When spinel MgV₂O₄ in Fd3̄m (+3% biaxial strain in the (001) plane) is calculated with LDA (VWN) (remark: not the ground state), the total magnetic moment per atom is 0.52 Bohr magnetons per atom.
We ran r2SCANh on CsAuMnTe2 in Cmme (remark: not the ground state) and found that its total magnetic moment per atom is 1.00 Bohr magnetons per atom.
We ran PBEsol on monoclinic FeNiPt₈ in P2/m and found that its total magnetic moment per atom is 0.52 Bohr magnetons per atom.
When monoclinic Ca₄AlCo₃O₁₀ in Cm is calculated with HSEsol, the total magnetic moment per atom is 0.44 Bohr magnetons per atom.
When L12 Fe₃Ga (+2% biaxial strain in the (001) plane) is calculated with HSE03, the total magnetic moment per atom is 2.12 Bohr magnetons per atom.
We ran r2SCAN on hexagonal MnIn in P6/mmm (+1% uniaxial strain along [11-20]) and found that its total magnetic moment per atom is 1.84 Bohr magnetons per atom.
We ran vdW-DF2 on orthorhombic Rb₂V₂Br₅Cl in Amm2 (remark: not the ground state) and found that its total magnetic moment per atom is 0.60 Bohr magnetons per atom.
When FePdCu2 in P4mm (+2% uniaxial strain along [100]) is calculated with PBEsol, the total magnetic moment per atom is 0.74 Bohr magnetons per atom.
We ran HSE06 on trigonal CrFe₂Ir₉ in P3̄m1 and found that its total magnetic moment per atom is 0.74 Bohr magnetons per atom.
We ran HISS on VWO5 in P4/n and found that its total magnetic moment per atom is 0.14 Bohr magnetons per atom.
When monoclinic MoFe₅ in C2/m is calculated with PBEsol, the total magnetic moment per atom is 1.68 Bohr magnetons per atom.
When tetragonal AuFeI₄ in I4̄ (on the lattice of AgFeI4) is calculated with rev-vdW-DF2, the total magnetic moment per atom is 0.82 Bohr magnetons per atom.
When V3S4Se2 in P3m1 is calculated with PBEsol+SOC, the total magnetic moment per atom is 0.23 Bohr magnetons per atom.
We ran HLE16 on K2VMnF6 in Fm-3m and found that its total magnetic moment per atom is 0.20 Bohr magnetons per atom.
We ran r2SCAN on tetragonal Hf₂VPd₂ in I4/mmm and found that its total magnetic moment per atom is 0.58 Bohr magnetons per atom.
When Ti2AgAl3 in R-3m is calculated with TM, the total magnetic moment per atom is 0.17 Bohr magnetons per atom.
We ran TPSS on tetragonal MnRh₂Al₃ in P4/mmm (+3% biaxial strain in the (110) plane, other dimensions held) and found that its total magnetic moment per atom is 0.42 Bohr magnetons per atom.
When V6AlGa in Pm-3 (on the lattice of V6AlSn) is calculated with r2SCAN, the total magnetic moment per atom is 0.46 Bohr magnetons per atom.
We ran optB86b-vdW on full-Heusler MnCo₂Sb and found that its total magnetic moment per atom is 1.50 Bohr magnetons per atom.
When tetragonal Sc₃Co₂Zn in P4/mmm is calculated with PBEsol, the total magnetic moment per atom is 0.05 Bohr magnetons per atom.
We ran LDA+U on tetragonal EuC₂ (europium dicarbide) in I4/mmm and found that its total magnetic moment per atom is 2.27 Bohr magnetons per atom. In the lab, EuC2 (C2/c) shows a saturation moment per atom of 2.233 μB (ceramic, 2.5 K, vibrating sample magnetometry up to 14 T).
When PtRhCu2 in Cmmm (on the lattice of PtAgCu2) is calculated with HISS, the total magnetic moment per atom is 0.41 Bohr magnetons per atom.
When cubic ErMnCo₄ in F4̄3m is calculated with r2SCAN, the total magnetic moment per atom is 2.18 Bohr magnetons per atom.
We ran LDA+U on orthorhombic VRuIr₂O₈ in Immm and found that its total magnetic moment per atom is 0.10 Bohr magnetons per atom.
When tetragonal Mg₂ZnY₂Mn in I4mm is calculated with AM05, the total magnetic moment per atom is 0.57 Bohr magnetons per atom.
When rhombohedral TiV₂MoO₆ in R3 (-2.4% biaxial strain in the (11-20) plane) is calculated with r2SCAN+SOC (remark: doubtful), the total magnetic moment per atom is 0.20 Bohr magnetons per atom.
We ran PBEsol+SOC on Ti4NbCo3 in P4/mmm and found that its total magnetic moment per atom is 0.24 Bohr magnetons per atom.
We ran PBEsol on orthorhombic TiAg₂ in Cmcm (remark: not the ground state) and found that its total magnetic moment per atom is 0.19 Bohr magnetons per atom.
We ran PBEsol on orthorhombic Ca₂EuLa₃Zn₃In₃ in Imm2 and found that its total magnetic moment per atom is 0.60 Bohr magnetons per atom.
When MnPdNi10 in C2/m is calculated with HSE06 (remark: doubtful: the cell isn't fully relaxed), the total magnetic moment per atom is 1.11 Bohr magnetons per atom.
We ran optB88-vdW+U on monoclinic CoC₂N₂S₂ in C2/m and found that its total magnetic moment per atom is 0.43 Bohr magnetons per atom.
We ran SOGGA on cubic perovskite strontium ferrate(IV) in Pm3̄m (+3% biaxial strain in the (110) plane) and found that its total magnetic moment per atom is 0.69 Bohr magnetons per atom. As measured, unstrained SrFeO3 (Pm-3m) has a saturation moment per atom of 0.7 μB (in a saturating field, 4 K, pulsed-field magnetization along [111]).